{"formula": "cinnabar-type mercury selenide", "sg": "P3_221, no. 154", "case": "at 1 GPa", "xc": "r2SCAN+D3(BJ)", "volume [Å^3/atom]": 25, "lab value": "HgSe (F-43m) at ambient pressure: volume 27.98 Å³/atom (diffraction)"}
{"formula": "ZrPtSi", "sg": "Pnma, no. 62", "case": "+1% uniaxial strain along [001]", "xc": "HSE06", "calculated VBM–CBM gap [eV]": 0.0}
{"formula": "SrSn2Se3", "sg": "Immm, no. 71", "case": "-1.2% uniaxial strain along [010]", "xc": "HSE06", "volume [Å^3/atom]": 28}
{"formula": "NaBaLaBr6", "sg": "P3, no. 143", "xc": "r²SCAN", "calculated direct gap E_g,dir [eV]": 3.586}
{"formula": "Ni4Pt5Cu", "sg": "P4/mmm, no. 123", "xc": "EAM (force field)", "volume [Å^3/atom]": 13}
{"formula": "Sc2SSeTe", "sg": "Pm", "xc": "PET-OMat-S+D3(BJ) (machine-learned potential)", "isotropic shear modulus μ (Hill approximation) [GPa]": 22.31, "Young's modulus (Voigt–Reuss–Hill average) [GPa]": 55.41, "ν_H": 0.242, "longitudinal wave speed c_L in a polycrystal [km/s]": 3.781, "transverse wave speed c_T in a polycrystalline solid [km/s]": 2.206, "θ_D from elastic constants [K]": 253.2}
{"formula": "NbPd2", "sg": "Immm, no. 71", "case": "at 3 GPa", "xc": "r²SCAN", "D(E) averaged from about 0.2 eV below to about 0.2 eV above E_F [states/eV per atom]": 0.582, "⟨v_F⟩ [10⁵ m/s]": 5.799}
{"formula": "WMo2Co", "sg": "R-3m, no. 166", "xc": "PET-OMat-S (machine-learned potential)", "remark": "without LO-TO splitting", "highest Γ-point phonon frequency [cm⁻¹]": 237}
{"formula": "TiPt3Zn2", "sg": "P4/mmm, no. 123", "xc": "GGA-PBEsol", "formation enthalpy [eV per atom]": -0.7}
{"formula": "BaAgBr6", "sg": "R-3m, no. 166", "xc": "GGA-PBEsol", "volume [Å^3/atom]": 30}
{"formula": "In2GaAlSe4", "sg": "I-4, no. 82", "case": "on the lattice of In2GaAlS4", "xc": "r²SCAN", "calculated VBM–CBM gap [eV]": 1.2}
{"formula": "AuZn5", "sg": "P-62m, no. 189", "xc": "r²SCAN", "D(E) averaged from about 0.2 eV below to about 0.2 eV above E_F [states/eV per atom]": 0.156, "relative energy E_rel (reference: Cmmm structure) [meV atom⁻¹]": -46.76}
{"formula": "HfZrAl", "sg": "P6_3/mmc, no. 194", "xc": "BEEF-vdW", "formation enthalpy [eV per atom]": -0.3}
{"formula": "MoTlOCl4", "sg": "C2, no. 5", "xc": "PBEsol+SOC", "maximum site-projected spin moment [μB]": 0.767, "largest orbital moment magnitude on any atom [μB]": 0.033}
{"formula": "PdAg2Se", "sg": "Cmcm, no. 63", "xc": "r²SCAN", "volume [Å^3/atom]": 19}
{"formula": "Sc2InSe", "sg": "R3m, no. 160", "xc": "GGA-PBEsol", "D(E) averaged from about 0.2 eV below to about 0.2 eV above E_F [states/eV per atom]": 0.634, "⟨v_F⟩ [10⁵ m/s]": 3.494}
{"formula": "wurtzite gallium arsenide", "sg": "P6_3mc, no. 186", "case": "-1.5% biaxial strain in the (11-20) plane", "xc": "GGA-PBEsol", "calculated VBM–CBM gap [eV]": 0.5, "lab value": "unstrained GaAs (phase not stated): band gap 1.4 eV (direct, absorption edge)"}
{"formula": "C20H8I2Mn2O8S2", "sg": "P-1, no. 2", "xc": "r²SCAN", "calculated direct gap E_g,dir [eV]": 2.109}
{"formula": "Ba4P2S", "sg": "Fd-3m, no. 227", "xc": "GGA-PBEsol", "hole effective mass (harmonic mean over directions) [m_0]": 1.626, "isotropic shear modulus μ (Hill approximation) [GPa]": 5.68, "Young's modulus (Voigt–Reuss–Hill average) [GPa]": 16.06, "single-crystal elastic constant C11 [GPa]": 33.82, "single-crystal elastic constant C12 [GPa]": 28.91}
{"formula": "TiSHI", "sg": "R3m, no. 160", "xc": "r2SCAN+D3(BJ)", "formation enthalpy [eV per atom]": -1.0}
{"formula": "AgAuZnSiS4", "sg": "I-4, no. 82", "case": "-1% biaxial strain in the (001) plane", "xc": "r²SCAN", "volume [Å^3/atom]": 20}
{"formula": "In4SiS4", "sg": "Cc", "xc": "r²SCAN", "unit cell dimension a [Å]": 13.84, "b [Å]": 11.01, "lattice parameter c [Å]": 6.738, "crystallographic density D_x [g cm⁻³]": 4.381, "average distance from each atom to its closest neighbor [Å]": 2.437, "lattice parameter β (conventional cell) [deg]": 114.7}
{"formula": "HfSnPt2S8", "sg": "P2/m, no. 10", "xc": "rVV10", "remark": "without LO-TO splitting", "highest Γ-point phonon frequency [cm⁻¹]": 325}
{"formula": "MoPd9Au2", "sg": "I4/mmm, no. 139", "xc": "GGA-PBEsol", "volume [Å^3/atom]": 15}